| Crystal | Space group | experimental value | Functional | Remark | Enthalpy of formation [eV/atom] |
|---|---|---|---|---|---|
| monoclinic Ag6CoCu6Ru3 | Pm | - | MACE-MPA-0 (machine-learned potential) | - | 0.3 |
| Ca4S3 | R-3m | - | N12 | doubtful: it includes the strain energy of another functional's geometry | -1.7 |
| Eu3Bi2S4F4 | I4/mmm | - | r²SCAN+D3(BJ) | - | -2.6 |
| orthorhombic OSSi | I212121 | - | RPA@r²SCAN | - | -1.9 |
| monoclinic CaGeO3 | C2/c | CaGeO3 (P-1): formation enthalpy -1280 kJ/mol (298 K, thermochemical tables) | SevenNet-0 (machine-learned potential) | - | -2.4 |
| Ag4SiSe4 | Cm | - | MS-PBEl | doubtful: it includes the strain energy of another functional's geometry | -0.1 |
| triclinic PtS3SeTe | P-1 | - | r²SCAN+rVV10 | - | -0.2 |
| orthorhombic Ag3Au2In16Ni3 | I222 | - | LDA | doubtful: it includes the strain energy of another functional's geometry | -0.1 |
| Co5Pd2Ni | R3m | - | r²SCAN | - | 0.1 |
| beta-RbCrCl3 | C2/m | - | r²SCAN+rVV10 | not the ground state | -1.8 |
| tetragonal Sb4Sc5Te | I4/m | - | PET-OMat-S (machine-learned potential) | - | -1.0 |
| monoclinic CaO6Sr5 | C2/m | - | r²SCAN+D3(BJ) | - | -3.1 |
| cubic Laves phase Ni2Zr | - | - | PET-OMat-S (machine-learned potential) | - | -0.4 |
| orthorhombic CdHg6S6Se | Imm2 | - | LDA | doubtful: it includes the strain energy of another functional's geometry | -0.3 |
| RuIrO4 | I41md | - | r²SCAN | - | -1.1 |
| orthorhombic LaSi | Cmcm | LaSi (Pnma): formation enthalpy -130 kJ/mol (298 K) | r²SCAN | - | -0.8 |
| orthorhombic AlAuSr | Pnma | - | MACE-MPA-0 (machine-learned potential) | - | -0.6 |
| Pt2NiPdS8 | P-1 | - | rVV10 | - | -0.4 |
| orthorhombic Ge2NbNi2W | Pmn21 | - | WC | doubtful: it includes the strain energy of another functional's geometry | -0.3 |
| Zr2TiGe2 | P4/mbm | - | GGA-PBEsol | - | -0.9 |
| Ac4Cu2Ag2O4SeS3 | Fmm2 | - | r²SCAN | - | -2.2 |
| tetragonal Hf4NiSn | P4/mcc | - | SevenNet-0 (machine-learned potential) | - | -0.3 |
| monoclinic Ag4Cu3 | C2/m | - | HSE | doubtful: it includes the strain energy of another functional's geometry | 0.1 |
| hexagonal AgAl6Ga4Li6Pd | P-62m | - | BEEF-vdW | - | -0.3 |
| monoclinic CdGeK2SSe3 | Cm | - | LDA | doubtful: it includes the strain energy of another functional's geometry | -0.8 |
| hexagonal IrMg4PtSi2 | P-6m2 | - | rMS-RPBEl | doubtful: it includes the strain energy of another functional's geometry | -0.6 |
| hexagonal Al3PtTa2 | P63/mmc | - | BLYP | - | -0.6 |
| monoclinic Co4Cu2Ni | C2/m | - | HSE | doubtful | -0.1 |
| orthorhombic GeInLa3 | Fmmm | - | LAK | doubtful: it includes the strain energy of another functional's geometry | -0.6 |
| monoclinic Br5CeCs2I | Cm | - | r²SCAN | - | -2.1 |
| tetragonal AlSe2Tl | I4/mcm | - | MACE-MPA-0 (machine-learned potential) | - | -0.8 |
| Sn3SiGe | Imma | - | LDA | - | 0.1 |